Calculated properties

* CdV4GaC2 (P-6m2): DFT (LDA) DOS within ~0.2 eV of EF 0.472 states/eV per atom
* wurtzite CdTe: sX-LDA mean atomic volume 33.9 Å3/atom; vs measured: CdTe (F-43m): volume 34.01 Å³/atom (diffraction)
* K3In2Cl5 (I4/mmm): DFT (LDA) (remark: doubtful: it includes the strain energy of another functional's geometry) enthalpy of formation -1.60 eV per atom
* cubic Mg-Sc-Ir-Ni compound MgScIrNi (F-43m): HISS bulk modulus 141 GPa
* rhombohedral Mg3Nb2O8 (magnesium niobium oxide) (R-3m): r2SCANh theoretical bandgap 5.86 eV
* trigonal Pb5CdS5Se (P3m1): DFT-r2SCAN mean atomic volume 26.0 Å3/atom
* ilmenite-type ZnGeO3 (R-3): r2SCAN+D3(BJ) mean atomic volume 9.9 Å3/atom
* tetragonal Al-Zr compound Al3Zr (P4/mmm): DFT-r2SCAN enthalpy of formation -0.16 eV per atom; vs measured: Al3Zr (D023 tetragonal (tI16), I4/mmm): formation enthalpy -206.4 kJ/mol, or -0.5348 eV/atom (298 K, solution calorimetry in liquid Al)